Computed values

Within r2SCAN+rVV10, a sheet of alpha-GeSe [Pnma] (2 layers) is found to have an EA of 3.5 eV. In the lab, GeSe (Pnma) shows an electron affinity of 4.27 eV (ionisation energy less the band gap). Within DFT (LDA), a two-dimensional (2D) nanosheet of ZrNBr is found to have an EA of 4.8 eV. a (11-20)-oriented Si<sub>2</sub>CGe surface [#156] (film thickness 3.4 Å) was studied in DFT (PBEsol), where its EA equals 4.3 eV. Within DFT (PBEsol), the (100) surface of SnSi2CGe2 [Imm2] (3.8 Å film) is found to have an EA of 4.1 eV. a (010)-oriented GeSiO<sub>4</sub> surface [#9] (film thickness 4.4 Å) was studied in DFT (PBE), where its EA equals 4.2 eV. a (0001)-oriented alpha-quartz SiO<sub>2</sub> surface (film thickness 5.5 Å) was studied in DFT (PBEsol), where its EA equals 4.8 eV. When SiO2 (amorphous) is measured, the electron affinity is 0.9 eV (298 K). a (110)-oriented chalcopyrite InAgSe<sub>2</sub> surface [#122] (film thickness 6.4 Å) was studied in DFT (r2SCAN), where its EA equals 4.2 eV. Within optB88-vdW, a (100)-oriented InSc<sub>5</sub>N<sub>6</sub> surface [#12] (film thickness 14.3 Å) is found to have an EA of 3.5 eV.